DFT results

GGA-PBE run on ZrVC2 (space group C2/m), +0.8% uniaxial strain along [100] finished: atomic volume = 11.1 Å³ per atom
GGA-PBE run on Ga2AlN2P (space group P3m1), biaxially strained by +0.75% in the (0001) plane finished: atomic volume = 14.2 Å³ per atom
PET-MAD-S 1.6 (machine-learned potential) run on PdPt5Ge3 (space group Amm2) finished: atomic volume = 15.6 Å³ per atom
GGA-PBE run on zirconium silicate (ZrSiO4) (space group P2/c) finished: atomic volume = 11.5 Å³ per atom [measured: ZrSiO4 (I41/amd): volume = 10.95 Å³/atom (diffraction)]
CHGNet 0.3.0 (machine-learned potential) run on YO (space group F-43m), -1% biaxial strain in the (110) plane finished: atomic volume = 18.0 Å³ per atom
GGA-PBEsol run on Na2Mg2CS (space group P4mm), biaxially strained by -0.75% in the (001) plane finished: atomic volume = 17.8 Å³ per atom
SevenNet-l3i5 (machine-learned potential) run on La2LuScO6 (space group Cm) finished: atomic volume = 15.8 Å³ per atom
LDA run on ZrTaNbN3 (space group Imm2), biaxially strained by +1.2% in the (001) plane finished: atomic volume = 10.9 Å³ per atom
GGA-PBEsol run on BaSrHf2O6 (space group P4/mmm), biaxially strained by -2% in the (100) plane finished: atomic volume = 13.6 Å³ per atom
r2SCAN+D3(BJ) run on silver nitrite (AgNO2) (space group Imm2), under uniaxial strain of +2.4% in the [100] direction finished: atomic volume = 13.2 Å³ per atom [measured: unstrained AgNO2 (Imm2): volume = 14.10 Å³/atom (diffraction)]
PW91 run on ZnSnS2 (space group Pmm2) finished: atomic volume = 22.1 Å³ per atom
GGA-PBE run on Zn2SnGeO6 (space group R3), biaxially strained by +1% in the (0001) plane finished: atomic volume = 11.2 Å³ per atom
GGA-PBEsol run on Zr6CN5 (space group P2/m), under uniaxial strain of +1.2% in the [100] direction finished: atomic volume = 12.0 Å³ per atom
LAK run on Gd2AsO2 (space group I4/mmm) finished: atomic volume = 19.4 Å³ per atom
PET-MAD-S 1.6 (machine-learned potential) run on BZrN2Cl (space group I-4m2) finished: atomic volume = 13.8 Å³ per atom
GGA-PBE run on Al4As3Sb (space group Cm) finished: atomic volume = 25.2 Å³ per atom
CHGNet 0.3.0 (machine-learned potential) run on Cr3Si-type Ti3Hg finished: atomic volume = 17.8 Å³ per atom [measured: volume = 17.44 Å³/atom (diffraction)]
GGA-PBE run on Fe2P-type dinickel phosphide, under uniaxial strain of -1.2% in the [0001] direction finished: atomic volume = 11.2 Å³ per atom [measured: unstrained Ni2P (P-62m): volume = 11.17 Å³/atom (diffraction)]
LDA run on Pt3Fe (space group P4/mmm), under uniaxial strain of +1.6% in the [100] direction finished: atomic volume = 14.1 Å³ per atom [measured: unstrained Pt3Fe (Pm-3m): volume = 14.42 Å³/atom (diffraction)]
GGA-PBEsol run on manganese aluminum boride MAB phase (space group Cmmm) finished: atomic volume = 8.9 Å³ per atom [measured: volume = 9.35 Å³/atom (diffraction)]
PET-OMAD-S (machine-learned potential) run on MoRu3 (space group P3m1), +1% uniaxial strain along [0001] finished: atomic volume = 13.9 Å³ per atom
PET-OMat-S (machine-learned potential) run on PdPtNi2Si4 (space group Pm), under uniaxial strain of +3% in the [010] direction finished: atomic volume = 13.8 Å³ per atom
GGA-PBE run on BaCu2PBr (space group I4mm) finished: atomic volume = 24.8 Å³ per atom
rev-vdW-DF2 run on gamma-germanium telluride (space group Pnma) finished: atomic volume = 29.6 Å³ per atom [measured: GeTe (Fm-3m): volume = 27.16 Å³/atom (diffraction)]
PET-OMat-S (machine-learned potential) run on CuAlAsCl (space group R3m) finished: atomic volume = 22.4 Å³ per atom
GGA-PBEsol run on β-Sn3N4 (space group P63/m) finished: atomic volume = 16.6 Å³ per atom
GGA-PBEsol run on Ba2SrTi3O9 (space group Cmmm), +2% biaxial strain in the (001) plane finished: atomic volume = 12.6 Å³ per atom
PET-MAD-S 1.6 (machine-learned potential) run on Sn2CGe (space group R3m) finished: atomic volume = 21.8 Å³ per atom
WC run on Li4ZnCd3As4 (space group P-43m), pressurized to 4 GPa finished: atomic volume = 18.2 Å³ per atom
GGA-PBE run on LT-TiPtGe, biaxially strained by -0.8% in the (001) plane finished: atomic volume = 17.9 Å³ per atom
MACE-MPA-0 (machine-learned potential) run on Mn2Fe5 (space group R-3m), under uniaxial strain of +4.5% in the [0001] direction finished: atomic volume = 11.4 Å³ per atom
PBE+D3(BJ) run on AlGa3N4 (space group Imm2) finished: atomic volume = 12.4 Å³ per atom